DFT results

* rhombohedral AgCu₃O₂ (R3̄m): DFT (PBEsol) V/N 14 A^3/atom
* cassiterite (SnO₂), ε_biax = -1% in the (001) plane: MACE-MPA-0 (machine-learned potential) V/N 12 A^3/atom; vs expt.: unstrained SnO2 (P42/mnm): volume = 11.92 Å³/atom (diffraction)
* cubic BaCoGe (P2₁3): DFT (PBE) V/N 24 A^3/atom
* SrZrO3 (Imma): DFT (PBE) V/N 14 A^3/atom; vs expt.: SrZrO3 (Pnma): volume = 13.79 Å³/atom (diffraction)
* hexagonal MgCo₆Ge₆ (P6/mmm), +1.2% uniaxial deformation along [112̄0]: r2SCAN meta-GGA V/N 13 A^3/atom; vs expt.: unstrained MgCo6Ge6 (P6/mmm): volume = 13.27 Å³/atom (diffraction)
* hexagonal Nb₅As₆ (P6₃/mcm): r2SCAN meta-GGA V/N 19 A^3/atom
* tetragonal NaHgSc₂Te₄ (P4/mmm): DFT (PBE) V/N 28 A^3/atom
* trigonal HfVTiO₆ (P3m1): MACE-MPA-0 (machine-learned potential) V/N 10 A^3/atom